LaScO<sub>3</sub> (space group R-3c), at p = 2 GPa by LDA -> electron effective mass 1.04 mₑ
Ti2CrCN2 (space group P-3m1), -0.75% biaxial strain in the (11-20) plane by PBEsol -> lattice parameter a 2.976 Å, unit-cell parameter c 7.080 Å, density 5.708 g/cm^3, nearest-neighbor distance averaged over all atoms 2.069 Å, shortest bond length from N to its first coordination sphere 2.037 Å, longest N bond length in the first coordination shell 2.110 Å
Zr<sub>2</sub>GeSiO<sub>8</sub> (space group P3), +1.5% [11-20] uniaxial strain by rigid-ion Morse (force field) -> average volume per atom 25.5 A^3/atom
Ga<sub>4</sub>TeSe<sub>2</sub>S, 2D sheet by PBE (remark: doubtful) -> conduction band minimum below the vacuum level 3.82 eV
CsAu (space group Pm-3m), -1.5% uniaxial strain along [111] by LDA -> lowest zone-centre optic mode frequency (negative when imaginary) 67.58 cm^-1
CsPbFBr<sub>2</sub> (space group P4/mmm), [110] axis strained by -2.25%, remaining dimensions unchanged by WC -> computed bandgap 1.38 eV
B2 TiPt (space group Pm-3m) by PBE -> average volume per atom 16.0 A^3/atom [lab value: volume = 16.26 Å³/atom (diffraction)]
HfZr<sub>3</sub>O<sub>8</sub> (space group I-42m), at p = 6 GPa by PBE -> electron effective mass 0.78 mₑ
AuAl (space group Pm-3m) by revPBE+D3(BJ) -> formation energy -0.27 eV per atom [lab value: AuAl (phase not stated): formation enthalpy = -77.4 kJ/mol (assumed ordered)]
HgAl<sub>2</sub>Te<sub>4</sub> (space group I-4) by HSE06@PBE -> computed bandgap 1.86 eV
HgTe (space group P3<sub>2</sub>21) by PBE -> computed minimum direct energy gap 0.772 eV [lab value: HgTe (zincblende, F-43m): band gap = 0.0 eV (298 K, zero-gap, direct)]
PbGeCl<sub>4</sub> (space group R-3m) by PET-OMat-S (machine-learned potential) -> Hill-averaged shear modulus G<sub>H</sub> 6.80 GPa, Hill-averaged Young's modulus 19.31 GPa, Poisson's ratio (Hill) 0.420, speed of sound (longitudinal, polycrystalline) 3.356 km/s, v<sub>t</sub> (polycrystal) 1.249 km/s, Debye temperature from elastic wave velocities 141.1 K